PBEsol predicts that Ge substituting for Ga (next to 4 Li, 1 Pd and 3 Pt) in Li4PtPdGa2 (R3m) (1 in 8) has a density of states within about 0.4 eV of the Fermi level of 0.326 states/eV per atom.

r²SCAN predicts that the point defect O_N (next to 3 Hf and 3 Ti) in trigonal HfTiVN3 (P3m1, trigonal) (O doping level: 8.33%) has a density of states within about 0.4 eV of the Fermi level of 0.488 states/eV per atom.

PBEsol predicts that tetragonal IrFe2Ni (P4/mmm, tetragonal) (remark: doubtful: the average over energy may be far from the value at the Fermi level itself, and can even change the other way) has a density of states within about 0.4 eV of the Fermi level of 1.248 states/eV per atom and a spin polarisation near the Fermi level of -27.76 %.

PBE predicts that monoclinic Y2AlSi2 (C2/m, monoclinic) has a density of states within about 0.4 eV of the Fermi level of 0.433 states/eV per atom.

rSCAN gives the point defect S_Mo^0 in orthorhombic ZrMoS4 (Pmma, orthorhombic) (24 atoms per supercell) a density of states within about 0.4 eV of the Fermi level of 0.437 states/eV per atom.

PBEsol gives the point defect Ag_Ni in B19′ NiTi (8.33% Ag-doped, under -1.5% (010) epitaxial strain) a density of states within about 0.4 eV of the Fermi level of 0.999 states/eV per atom.

LAK gives trigonal HfNb3Al2C2 (P3m1, trigonal) a density of states within about 0.4 eV of the Fermi level of 0.329 states/eV per atom.

PBE gives the point defect As_Sb in aurostibite (AuSb2) (substitution level 1/16) a density of states within about 0.4 eV of the Fermi level of 0.436 states/eV per atom.

TPSS predicts that monoclinic Ru7Au (C2/c, monoclinic) (intermediate pair) has a density of states within about 0.4 eV of the Fermi level of 0.968 states/eV per atom.

PBEsol gives monoclinic NbSeTe (Cm, monoclinic) a density of states within about 0.4 eV of the Fermi level of 0.423 states/eV per atom.

revPBE gives rhombohedral CuZn (R-3m, rhombohedral) a density of states within about 0.4 eV of the Fermi level of 0.259 states/eV per atom.

LDA predicts that cubic K (Im-3m, cubic) has a density of states within about 0.4 eV of the Fermi level of 0.728 states/eV per atom.

PBEsol gives the point defect V_Sn^0 in hexagonal NbSnS2 (P63/mmc, hexagonal) (32 atoms per supercell) a density of states within about 0.4 eV of the Fermi level of 0.411 states/eV per atom.

LDA gives the point defect Ti_Hf^0 in trigonal HfTiSe2Te2 (P3m1, trigonal) (24 atoms per supercell) (remark: doubtful) a density of states within about 0.4 eV of the Fermi level of 0.339 states/eV per atom.

PBE+D3(BJ) gives trigonal TaNb3N4Br4 (P3m1, trigonal) a density of states within about 0.4 eV of the Fermi level of 0.466 states/eV per atom and an energy of mixing from NbNBr and TaNBr in the P3m1 structure of -9.165 meV/atom.

r²SCAN predicts that trigonal Rh3Si2 (P-3m1, trigonal) ((0001) biaxial strain, ε_∥ = -1%) has a density of states within about 0.4 eV of the Fermi level of 0.215 states/eV per atom.

r²SCAN gives the point defect Mg_Ag in orthorhombic Pt2AgZn (Pmmm, orthorhombic) (1-in-8 doping, with +1% equibiaxial strain parallel to (100), a {100} plane of the underlying tetragonal lattice) a density of states within about 0.4 eV of the Fermi level of 0.315 states/eV per atom.

rev-vdW-DF2 gives the point defect Ti_Zr^0 in cubic Zr3TiC4 (Pm-3m, cubic) (32 atoms per supercell) a density of states within about 0.4 eV of the Fermi level of 0.169 states/eV per atom.

PBEsol gives CuCr4FeS8 (F-43m) (remark: not the ground state) a density of states within about 0.4 eV of the Fermi level of 0.582 states/eV per atom, a spin polarisation near the Fermi level of 5.77 % and a largest spin moment on one atom of 2.743 μB. In the lab, it shows an ordered moment of 3.06 μB (powder, for Fe, neutron diffraction).

PBE gives the point defect Si_In in trigonal InGaNAs (P3m1, trigonal) (substitution level 1/9) a density of states within about 0.4 eV of the Fermi level of 0.264 states/eV per atom.

LDA predicts that the point defect Hf_Ti in fluorite-type TiH2 (substitution level 1/16) has a density of states within about 0.4 eV of the Fermi level of 0.468 states/eV per atom.

rev-vdW-DF2 predicts that I substituting for Te (next to 3 W) in NbWTe4 (P-6m2) (6.25% I) has a density of states within about 0.4 eV of the Fermi level of 0.487 states/eV per atom.

PBEsol gives the point defect Co_Cr in monoclinic WCrSi4 (C2/m, monoclinic) (substitution level 1/6) a density of states within about 0.4 eV of the Fermi level of 0.213 states/eV per atom.

r²SCAN gives trigonal TiMoS2Se2 (P3m1, trigonal) a density of states within about 0.4 eV of the Fermi level of 0.200 states/eV per atom.